Calculated properties

We ran r2SCAN on neutral vanadium on the Hf site (next to 1 C and 5 N) in Hf3VCN3 in #38 (32 atoms per supercell) (remark: doubtful) and found that its electronic density of states near the Fermi level (within about 0.4 eV) is 0.274 states/eV per atom, its total spin magnetic moment of the cell is 9.44 Bohr magnetons and its max. atomic spin moment ms is 1.966 Bohr magnetons.
When Ti replacing vanadium (Ti_{V}) in Ca3V2O8 in #12 (1/8 substitution) is calculated with WC (remark: doubtful: it includes the strain energy of another functional's geometry), the substitution energy E_sub is 1.49 eV.
When a (11-20)-oriented Ru2RhCoAl4 surface in #160 (d_slab = 6.2 Å) is calculated with r2SCAN, the computed Eg is 0.00 eV.
We ran HSE06 on a (110)-oriented AgCu9 surface in #123 (d_slab = 7.3 Å) and found that its computed Eg is 0.00 eV.
We ran r2SCAN on a neutral Ta monovacancy (V_{Ta}) (3-fold site) in Ta4IrC2 in #11 (28 atoms per supercell) and found that its average nearest-neighbor outward relaxation at the defect site is 0.039 Å and its largest atomic shift in the host crystal is 0.146 Å.
Measurements on bulk Cr (bcc, Im-3m) find a band gap of 0 eV (a metal, no gap). When a (311)-oriented alpha-Cr surface (d_slab = 5.5 Å) is calculated with HSE12s, the computed Eg is 0.00 eV.
We ran WC on a (100)-oriented Mg2YAu2 surface in #139 (d_slab = 4.0 Å) and found that its electronic density of states near the Fermi level (within about 0.2 eV) is 0.704 states/eV per atom.
When a neutral Br monovacancy (V_{Br}) (site 3 of 3) in Sr4BiBr5 in #12 (vs. pure elements, 30 atoms/cell) is calculated with MACE-MPA-0 (machine-learned potential), the formation energy E_f is 3.67 eV.
Experiment gives AgCuIn2Se4 (alloy, I-42d) a band gap of 1.14 eV (film, optical absorption). When the (100) surface of AgCuIn2Se4 in I-42m (8.9 Å film) is calculated with HSEsol, the computed minimum direct band gap is 1.051 eV.
When a (100)-oriented TiRu4Ge3 surface in #139 (d_slab = 6.4 Å) is calculated with r2SCAN, the specific surface energy is 1.66 J/m².
Experimentally, SmTiGe (I4/mmm) has a = 4.079, c = 15.502 Å (diffraction). When SmTiGe in #139 is calculated with PBEsol, the cell length a is 4.015 Å, the c-axis lattice parameter is 15.92 Å, the ρ is 7.011 g/cm3, the mean distance to the closest neighbouring atom is 2.811 Å and the minimum interatomic distance is 2.708 Å.
When Zn replacing In (Zn_{In}) (next to 2 As and 2 Sb) in In3Al3As4Sb2 in #3 (1/6 substitution) is calculated with rVV10 (remark: doubtful: it includes the strain energy of another functional's geometry), the substitution energy E_sub is 0.29 eV.
We ran r2SCAN on Fe4Pt4Pd2Mn5Ni in P2/m (remark: not the ground state; doubtful: it relaxed to a cell whose proportions differ from the given one's by over 8%) and found that its formation energy per atom is -0.32 eV atom⁻¹.
We ran PBEsol on a (110)-oriented Pd2Au2Al surface in #139 (d_slab = 8.2 Å) and found that its WF is 4.96 eV.
We ran rMS-RPBEl on neutral Se on the Te site (Se_{Te}) (site 3 of 3) in Pt4S2Se3Te3 in #6 (vs. pure elements, 24 atoms/cell) (remark: doubtful: it includes the strain energy of another functional's geometry) and found that its formation energy E_f is 0.09 eV.
We ran SevenNet-0 (machine-learned potential) on a neutral Ni monovacancy (V_{Ni}) (site 2 of 2) in Ni4Ag3In3 in #164 (vs. pure elements, 30 atoms/cell) and found that its formation energy E_f is -0.07 eV.